First-principles data

Calculations on alpha-MoB<sub>2</sub> in P6/mmm with DFT (PBEsol) yield a volume of 8.6 A^3/atom. Experiment gives it a volume of 8.14 Å³/atom (diffraction).
With r2SCAN meta-GGA, we obtain for Ir a density of states N(E) averaged over approximately E<sub>F</sub> ± 0.2 eV of 0.867 states/eV per atom, a mean magnitude of the group velocity on the Fermi surface of 8.302 10⁵ m/s, a direction-averaged Drude plasma frequency of 10.79 eV and a (ρλ)_avg over directions of 3.736 10⁻¹⁶ Ω m². In the lab, Ir (Fm-3m) shows a product of resistivity and mean free path of 3.8 10⁻¹⁶ Ω m² (film, 295 K, by Fuchs' model, Fuchs-Sondheimer fit of resistivity against thickness).